{"compound": "ScAuLiAl", "space_group": "#216", "method": "r2SCAN meta-GGA", "formation enthalpy [eV/atom]": -0.71}
{"compound": "Zr₂BiN", "space_group": "#194", "method": "DFT (PBEsol)", "formation enthalpy [eV/atom]": -1.13}
{"compound": "Pd4Al3Ga3", "space_group": "Pm", "system": "Pm order with 61% unlike pairs", "method": "DFT (PBEsol)", "formation enthalpy [eV/atom]": -0.67}
{"compound": "Ca₂Hf₂Ni₁₁Pd", "space_group": "#139", "method": "r2SCAN meta-GGA", "formation enthalpy [eV/atom]": -0.16}
{"compound": "Cs2CeCl6", "space_group": "P-3m1", "method": "SG4", "formation enthalpy [eV/atom]": -2.00, "measured": "Cs2CeCl6 (phase not stated): formation enthalpy = -1974.1 kJ/mol (298 K)"}
{"compound": "Sc₅RhPd₄", "space_group": "#123", "method": "DFT (PBEsol)", "formation enthalpy [eV/atom]": -0.92}
{"compound": "BiSb₅Se₆Te₃", "space_group": "#156", "method": "optB88-vdW", "remark": "doubtful: it includes the strain energy of another functional's geometry", "formation enthalpy [eV/atom]": -0.19}
{"compound": "Ba2NiLi3Si2", "space_group": "P3m1", "method": "MACE-MPA-0 (machine-learned potential)", "formation enthalpy [eV/atom]": -0.27}
{"compound": "VCo₄Si₅", "space_group": "#156", "method": "MACE-MPA-0 (machine-learned potential)", "formation enthalpy [eV/atom]": -0.35}
{"compound": "C₅H₁₂Se₄", "space_group": "#82", "method": "rVV10", "formation enthalpy [eV/atom]": -0.02}
{"compound": "HgCu₅", "space_group": "#189", "method": "RPA@r2SCAN", "formation enthalpy [eV/atom]": 0.05}
{"compound": "GdNi₅", "space_group": "#191", "method": "SevenNet-0 (machine-learned potential)", "formation enthalpy [eV/atom]": -0.33, "measured": "formation enthalpy = -165 kJ/mol (powder, direct synthesis calorimetry)"}
{"compound": "CaIn2Se4", "space_group": "P-42m", "method": "DFT (PBEsol)", "formation enthalpy [eV/atom]": -0.83}
{"compound": "Sr₂LaMn₂O₇", "space_group": "#107", "system": "spins ferromagnetic", "method": "SOGGA11", "remark": "doubtful: it includes the strain energy of another functional's geometry", "formation enthalpy [eV/atom]": -2.08}
{"compound": "PtSiCSn", "space_group": "#25", "method": "MACE-MPA-0 (machine-learned potential)", "formation enthalpy [eV/atom]": 0.08}
{"compound": "Cr₈Ni", "space_group": "#139", "method": "HSE06 hybrid DFT", "remark": "doubtful: it includes the strain energy of another functional's geometry", "formation enthalpy [eV/atom]": 1.07}
{"compound": "KLiCdS₂", "space_group": "#12", "method": "HSE06 hybrid DFT", "formation enthalpy [eV/atom]": -1.16}
{"compound": "Sn₂GeS₃", "space_group": "#15", "method": "AM05", "remark": "doubtful: it includes the strain energy of another functional's geometry", "formation enthalpy [eV/atom]": -0.38}
{"compound": "Co₂NiSi₂", "space_group": "#156", "method": "DFT (PBEsol)", "formation enthalpy [eV/atom]": -0.16}
{"compound": "Rh₂NiSe₆", "space_group": "#12", "method": "HSE06 hybrid DFT", "remark": "doubtful: it includes the strain energy of another functional's geometry", "formation enthalpy [eV/atom]": -0.46}
{"compound": "Pd6AlSb", "space_group": "Cmmm", "method": "r2SCAN meta-GGA", "formation enthalpy [eV/atom]": -0.51}
{"compound": "TaTiN", "space_group": "P4/nmm", "method": "HSE06 hybrid DFT", "remark": "doubtful: it includes the strain energy of another functional's geometry", "formation enthalpy [eV/atom]": -0.86}
{"compound": "Ga₄N₃P", "space_group": "#8", "method": "r2SCAN meta-GGA", "formation enthalpy [eV/atom]": -0.41}
{"compound": "AlAsO4", "space_group": "Cmcm", "method": "DFT (PBEsol)", "formation enthalpy [eV/atom]": -1.95, "measured": "AlAsO4 (P3121): formation enthalpy = -1431.1 kJ/mol (298.15 K)"}
{"compound": "Li2ScMnSe4", "space_group": "P2/m", "method": "r2SCAN meta-GGA", "formation enthalpy [eV/atom]": -1.42}
{"compound": "GePb2C2Sn", "space_group": "I-4m2", "method": "OFR2", "remark": "doubtful: it includes the strain energy of another functional's geometry", "formation enthalpy [eV/atom]": 0.90}
{"compound": "Sr3Zn2Sn2", "space_group": "Immm", "method": "r2SCAN meta-GGA", "formation enthalpy [eV/atom]": -0.60}
{"compound": "Rb₃CoH₆", "space_group": "#225", "method": "HSE06 hybrid DFT", "formation enthalpy [eV/atom]": -0.24}
{"compound": "W₃Cu₂Al₄", "space_group": "#12", "method": "PET-OMAD-S (machine-learned potential)", "formation enthalpy [eV/atom]": 0.07}
{"compound": "NbMoCo₆", "space_group": "#123", "method": "MACE-MPA-0 (machine-learned potential)", "formation enthalpy [eV/atom]": -0.03}
{"compound": "InYS₂", "space_group": "#67", "method": "BEEF-vdW", "remark": "doubtful: it includes the strain energy of another functional's geometry", "formation enthalpy [eV/atom]": -1.25}
{"compound": "Sc₂Rh₄ZnAl", "space_group": "#166", "method": "HSE06 hybrid DFT", "formation enthalpy [eV/atom]": -1.19}